Calculated properties

| compound | symmetry | system | method | remark | result | measured |
|---|---|---|---|---|---|---|
| Al2O3 | Pbcn | Se substituting for Al, 1 in 16 | DFT-r2SCAN | - | net spin magnetisation per cell 1 μB; maximum atom-resolved spin moment 0.321 μB | - |
| SnPt3Se8 | C2/m | Ga substituting for Pt (site 1 of 2), 1 in 6 | optB88-vdW | - | substitution energy E_sub 0.06 eV | - |
| Ru2Co4NiPtAl8 | I4/mmm | - | DFT-HSE06 | - | calculated band gap 0.00 eV | - |
| Mo5CuAl2 | P-4m2 | neutral Cu-on-Al antisite, 32-atom cell | DFT-r2SCAN | - | DOS near E_F (about ±0.4 eV) 0.602 states/eV per atom | - |
| KScTe4 | P4/nbm | - | sX-LDA | - | calculated band gap 0.19 eV | - |
| K2Ag2TiSe4 | C222 | neutral Ti vacancy, 36-atom cell | DFT-r2SCAN | - | mean outward displacement of first-shell atoms from the defect site 0.033 Å; maximum host-atom displacement 0.178 Å | - |
| Y3Ni2Ag3 intermetallic | P-62m | - | DFT-PBEsol | - | mean atomic volume 19.6 A^3/atom | - |
| AlB2-type TiB2 | P6/mmm | Rh substituting for Ti, 1 in 8 | DFT-HSE06 | doubtful: it includes the strain energy of another functional's geometry | substitution energy E_sub 4.17 eV | - |
| V2Se (vanadium selenide) | P4/nmm | iodine on the selenium site (I(Se)), 1 in 8 | rev-vdW-DF2 | - | DOS near E_F (about ±0.4 eV) 0.821 states/eV per atom | - |
| Cd4S3Te | Cm | - | DFT-PBEsol | - | calculated direct band gap 0.350 eV | - |
| ZrP2O6F2 | P-3m1 | - | rVV10 | - | mean atomic volume 13.9 A^3/atom | - |
| Zr3TiO8 | Cmmm | (100) surface, 10.1 Å film | DFT-PBEsol | - | conduction band minimum below the vacuum level 4.85 eV | - |
| Zr2ZnIn | Pmmm | (110) surface, 5.0 Å film | vdW-DF2 | - | DOS near E_F (about ±0.2 eV) 1.182 states/eV per atom | - |
| DyVO4 | I41/a | - | DFT-HSE06 | - | calculated band gap 3.98 eV | DyVO4 (I41/amd): band gap 3.72 eV (powder, diffuse reflectance) |
| ZnCr2SnO6 (zinc chromium tin oxide) | R3 | neutral vacancy on the oxygen sublattice (V(O)) (site 1 of 2), 40-atom cell | DFT-HSE06 | - | calculated width of the largest electronic gap close to E_F 2.234 eV; calculated energy gap between occupied and unoccupied states 2.234 eV; net spin magnetisation per cell 24 μB; maximum atom-resolved spin moment 2.648 μB | - |
| Zr2CuS4 (zirconium copper sulfide) | I4_1/amd | neutral vacancy on the copper sublattice (V(Cu)), 28-atom cell | DFT-r2SCAN | - | DOS near E_F (about ±0.4 eV) 0.351 states/eV per atom | - |
| Cd5Pb3Sn2Se4Te6 | C2 | - | DFT-HSE06 | doubtful | calculated band gap 0.48 eV | - |
| Hf3TaS4Se4 | Cm | neutral vacancy on the selenium sublattice (V(Se)) (site 4 of 4), 24-atom cell | r²SCAN+D3(BJ) | - | mean outward displacement of first-shell atoms from the defect site -0.011 Å; maximum host-atom displacement 0.045 Å | - |
| Cd3SSe2 | P31m | tellurium on the selenium site (Te(Se)) (site 2 of 2), 1 in 12 | MS-B86bl | doubtful: it includes the strain energy of another functional's geometry | substitution energy E_sub 0.32 eV | - |
| PbTe2 (lead telluride) | I4/mcm | - | DFT-r2SCAN | - | DOS near E_F (about ±0.4 eV) 0.113 states/eV per atom | - |
| ZrAuGe2 (zirconium gold germanide) | P4/mmm | neutral germanium antisite on the gold site (Ge(Au)), 32-atom cell | r²SCAN+SOC | - | DOS near E_F (about ±0.4 eV) 0.431 states/eV per atom | - |
| Ta5Rh4Pd | P4/mmm | - | r²SCAN+SOC | - | DOS near E_F (about ±0.2 eV) 0.728 states/eV per atom | - |
| PuOF | P4/nmm | - | DFT-PBEsol | - | elastic stiffness constant C44 38.32 GPa; Hill-averaged Poisson ratio 0.343; longitudinal wave speed c_L in a polycrystal 4.237 km s⁻¹; v_t (polycrystal) 2.073 km s⁻¹; Debye temperature Θ_D from the average sound velocity 285.1 K | - |
| VMo2S4 | P-1 | - | DFT-PBEsol | - | lattice parameter a 3.140 Å; lattice constant b 5.949 Å; c 6.487 Å | - |